Computed values

mohite (dicopper tin trisulfide), zinc incorporated on the copper sublattice (Zn(Cu)) (site 1 of 2), 25% Zn doping by r2SCAN -> theoretical largest energy gap near the Fermi level 0.260 eV, theoretical energy of the lowest unoccupied state relative to the highest occupied state 0.000 eV
MnP-type nickel germanide by PBE -> near-Fermi-level density of states (DOS, window half-width ≈ 0.4 eV) 0.311 states/eV per atom
Ru, (0001) film, about 11 Å thick, with Pt for the outermost Ru by optB88-vdW -> near-Fermi-level density of states (DOS, window half-width ≈ 0.2 eV) 0.861 states/eV per atom
ordered CdS0.5Te0.25Se0.25 in Pm, No. 6 by LDA -> polycrystalline shear modulus in the Voigt-Reuss-Hill approximation 17.01 GPa, E_Hill 46.37 GPa, Γ-point frequency of the computational cell's topmost phonon branch 281.9 cm⁻¹, Poisson's ratio (Voigt–Reuss–Hill average) 0.363, vL (polycrystal) 3.797 km/s, vt (polycrystal) 1.759 km/s
Co2NiSi6 in P-3m1, No. 164, (11-20) surface, film thickness 5.7 Å by PBE -> near-Fermi-level density of states (DOS, window half-width ≈ 0.2 eV) 0.528 states/eV per atom
Cd6S4SeTe in C222, No. 21 by PBE -> enthalpy of formation -0.6 eV per atom
ordered Al0.75Ga0.25N in Pm-3m, No. 221, magnesium incorporated on the gallium sublattice (Mg(Ga)), 1 of 4 replaced by PBEsol -> ΔE_sub -0.4 eV
sodium hydride in I4/mmm, No. 139, strontium incorporated on the sodium sublattice (Sr(Na)), 1-in-16 doping, with +1% equibiaxial strain parallel to (001) by PBEsol (remark: doubtful) -> net spin magnetization integrated over the cell 1.001 μ_B
Pb2Se2SnTe in Imm2, No. 44, (010) surface, film thickness 9.3 Å by HSE06@PBE -> theoretical bandgap 0.7 eV
Pb6S5Se in C2/m, No. 12 by PBE (remark: doubtful: it includes the strain energy of another functional's geometry) -> enthalpy of formation -0.6 eV per atom
PbGe3STeSe2 in Pm by HSE06@PBE -> theoretical bandgap 0.3 eV
Co2Hf in Fd-3m, No. 227, nickel incorporated on the cobalt sublattice (Ni(Co)), 1 of 16 replaced by RPBE -> near-Fermi-level density of states (DOS, window half-width ≈ 0.4 eV) 1.209 states/eV per atom, spin polarization P close to the Fermi level -26.97 %, largest single-site spin moment (m_max) 0.591 μ_B
NiAs-type chromium antimonide, (11-20) surface, film thickness 4.0 Å by PBE -> near-Fermi-level density of states (DOS, window half-width ≈ 0.4 eV) 0.511 states/eV per atom, spin polarization P close to the Fermi level 65.49 %, largest single-site spin moment (m_max) 3.159 μ_B
K2NiF4-type O4Sr2V, (001) surface, film thickness 6.4 Å by PBE -> E_surf 0.6 J/m^2
AsIn3Sb2 in I-4m2, No. 119, (100) surface, film thickness 9.1 Å by LAK -> ionization potential (IP) 4.8 eV
ordered Zr0.5Ti0.5O2, (100) slab, thickness of about 10 Å, with substitution of the outermost O by Se by PBEsol -> E_vac − E_CBM 4.8 eV
ordered SnS0.5Se0.5 in P2_1/m, No. 11, 2D sheet, thickness of 2 layers by LDA -> E_vac − E_CBM 3.9 eV
calcite-type gallium borate in R-3c, No. 167, tin incorporated on the boron sublattice (Sn(B)), 1 of 8 replaced by LDA -> theoretical largest energy gap near the Fermi level 3.073 eV, theoretical energy of the lowest unoccupied state relative to the highest occupied state 0.000 eV
SeS3 in P3121 by r2SCAN+D3(BJ) (remark: doubtful: it includes the strain energy of another functional's geometry) -> enthalpy of formation 0.0 eV per atom
Al2TaNbO8 in Cm, neutral Al vacancy (site 1 of 2), 36-atom cell, from the pure elements by LDA (remark: doubtful: it includes the strain energy of another functional's geometry) -> E_form 13.6 eV
Pd3Ti2 in Cmcm, No. 63, (001) surface, film thickness 6.9 Å by rev-vdW-DF2 -> theoretical bandgap 0.0 eV
α-cristobalite silica in P4_12_12, No. 92 by HSE06@PBE -> theoretical largest energy gap near the Fermi level 7.568 eV, theoretical energy of the lowest unoccupied state relative to the highest occupied state 7.568 eV [measured: SiO2 (phase not stated): band gap = 9.0 eV (300 K)]
Al3Cu in C2/m, No. 12, (010) surface, film thickness 8.4 Å by LDA (remark: doubtful) -> near-Fermi-level density of states (DOS, window half-width ≈ 0.2 eV) 0.344 states/eV per atom
Y3TlZnAsP3 in R3m by PET-OMat-S (machine-learned potential) -> polycrystalline shear modulus in the Voigt-Reuss-Hill approximation 10.68 GPa, E_Hill 29.42 GPa, Γ-point frequency of the computational cell's topmost phonon branch 292.2 cm⁻¹, formation energy referenced to the P-43m phases of Y3TlZnP4 and Y3TlZnAs4 -1.253 meV atom⁻¹
CuAl2-type chromium diantimonide in I4/mcm, No. 140 by r2SCAN -> net magnetic moment μ 1.0 μB per atom [measured: saturation moment per atom = 0.4 μB (saturation moment)]
CuPt-ordered GaP0.5As0.5, (11-20) surface, film thickness 3.9 Å by WC -> E_vac − E_CBM 3.8 eV
indium nitride, (110) slab, thickness of about 11 Å, with substitution of the outermost In by Al by PBE0@PBE -> theoretical direct gap Eg,dir 1.803 eV
hexagonal zinc telluride in P6_3mc, No. 186, (10-10) surface, film thickness 11.3 Å by RPBE+D3 -> ionization potential (IP) 5.1 eV [measured: ZnTe (cubic): ionisation energy = 5.76 eV (298 K, photoelectric threshold)]
Bi3PSb4Sr4 in I4mm, No. 107 by LAK -> near-Fermi-level density of states (DOS, window half-width ≈ 0.4 eV) 0.309 states/eV per atom
Al4LaO12Y3 in Im-3m, No. 229 by PBE -> hole conductivity effective mass (directional harmonic mean) 0.810 m₀, Γ-point frequency of the computational cell's topmost phonon branch 779.8 cm⁻¹
Ga2La in Imma, No. 74, (001) surface, film thickness 4.2 Å by r2SCAN -> work function Φ 2.9 eV
Cs3BrI2 in Cmmm by PBEsol -> bulk modulus B0 14 GPa